crystal  symmetry  theory  remark  theoretical band gap [eV]  experiment
LaTeI  Pnma  hybrid DFT (HSE06)  -  2.18  -
MgNi8Zn11Ge4  P1  hybrid DFT (HSE06)  -  0.00  -
Nd3GdAl4O12  Pm  hybrid DFT (HSE06)  4f levels left out  5.59  -
tetragonal LaBiOS2  -  r2SCAN+rVV10  -  1.02  band gap 1.0 eV (tetragonal layered, CeOBiS2 type, powder, diffuse reflectance)
Lu2MgSiO6  P2_1/c  G0W0 with spin-orbit coupling  -  8.53  -
Ag8MnIn7Te12Se3I  P1  hybrid DFT (HSE06)  -  1.16  -
ZnInAl2AsSe4  P1  hybrid DFT (HSE06)  -  2.67  -
SrBiSbO6  P312  an optimally tuned hybrid with spin-orbit coupling  -  4.12  -
NiMn7O16  P2/m  DFT (r2SCAN)  -  0.34  -
Zn2AlSiPSe4  I-4  hybrid DFT (HSE06)  -  2.52  -
lithiated spinel LiTiO2  -  DFT (r2SCAN)  -  0.00  -
SnSe  Cmc2_1  HSE06+D3  -  0.58  SnSe (orthorhombic layered (GeS type), Pnma): band gap 0.8 eV (single crystal, 300 K, optical reflectance)
LiSbS2  Pnma  hybrid DFT (HSE06)  -  2.34  -
MgHfS2  P6_3/mmc  DD-RSH-CAM with spin-orbit coupling  -  0.64  -
Sr3SiO5  P6_3mc  hybrid DFT (HSE06)  -  4.21  -
ordered In0.9375Al0.0625N  I-43m  hybrid DFT (HSE06)  -  0.73  -
SrLa2TaS6Cl  P2_1  DFT (r2SCAN)  -  1.97  -
CsTi3O3  C2/m  DFT (r2SCAN)  -  0.00  -
Mg2RuCl6  C2/m  hybrid DFT (HSE06)  -  3.64  -
Zn2(NH2)F3  Pmn2_1  hybrid DFT (HSE06)  -  5.17  -
pyrite-type MgSe2  Pa-3  DD-r2SCANH with spin-orbit coupling  -  2.99  -
ordered Ba0.5Ca0.5O2  P2_1/c  DFT (r2SCAN)  -  2.68  -
Nd2SmPa3O12  P-3m1  hybrid DFT (HSE06)  4f levels left out  5.01  -
HoMoO4Cl  C2/m  GW (G₀W₀@r2SCAN)  4f levels left out  5.42  -